First-principles data

We ran DFT-r2SCAN on PtNi₁₄Sc₆Si₇ in R3m, no. 160 (remark: the magnetic order is undecided) and found that its largest atomic moment is 0.04 μB, its magnetisation is 0.02 T, its size of the spin polarisation at Fermi level is 4 % and its lead of parallel spins over the best other order is 4 meV per magnetic atom. We ran DFT-r2SCAN on CoPd2Sn3Te3 in Pca21 and found that its density is 8.20 g/cm³, its energy above competing phases is 48 meV/atom, its cohesive energy is 3.59 eV/atom and its states at Fermi level is 0.29 per eV per atom. When the (0 1 4) surface of TiGa₅ZnN₇ in P1, no. 1 is calculated with DFT-r2SCAN (remark: may be polar), the surface energy is 1.94 J/m2. We ran r²SCAN, against HSE06's band edges on interstitial H in Bi₄Sr₉Ba₃I₄Br₈ in C2, no. 5 and found that its defect's donor level, below the conduction-band bottom is 1.21 eV, its defect's deepest level, from the nearer band edge is 0.79 eV, its defect's acceptor level, above the valence-band top is 0.79 eV and its formation energy of interstitial H⁺ at the valence-band top is 0.63 eV. We ran DFT-r2SCAN on Sn₇Ti₈BaO₂₄ in R3, no. 146 and found that its magnetic moment is 0.00 μB/atom. When Sn₂GaSb in I-42d, no. 122 (face: (0 0 1)) is calculated with a learned potential, on slabs that it relaxed and DFT didn't, the mean surface energy of the equilibrium shape, from slabs that a learned potential relaxed and DFT didn't is 0.68 J/m², the share of the equilibrium shape on its main form of face, from slabs that a learned potential relaxed and DFT didn't is 64 %, the flatness of the equilibrium shape, from slabs that a learned potential relaxed and DFT didn't is 1.04, the elongation of the equilibrium shape, from slabs that a learned potential relaxed and DFT didn't is 1, the sphericity of the equilibrium shape, from slabs that a learned potential relaxed and DFT didn't is 0.94 and the share of the equilibrium shape on {001}, from slabs that a learned potential relaxed and DFT didn't is 10 %. When the (1 3 0) surface of V₂Mg₃O₈ in Cmce, no. 64 is calculated with DFT-r2SCAN, the surface energy is 0.94 J/m2. We ran QSGW on SnGe₉ in P2₁, no. 4 and found that its least direct gap by QSGW is 0.52 eV. In experiments on Ge0.9Sn0.1 (alloy, Fd-3m), the smallest direct gap is 0.53 eV (film, 59 nm, 82 K, photovoltage spectroscopy). When Sn3O2Br2 in P21/m is calculated with r²SCAN+rVV10, the density is 5.09 g/cm³, the energy above competing phases is 71 meV/atom and the cohesive energy is 3.85 eV/atom. When wolframite-type TaScO₄ is calculated with DFT-r2SCAN, the static dielectric constant is 22.2. When Ti4Re2OsPd in P4/mmm is calculated with DFT-r2SCAN, the formation energy is -0.58 eV/atom. When W₅V₄S in Cmcm, no. 63 is calculated with DFT-PBEsol, the magnetic moment is 0.00 μB/atom.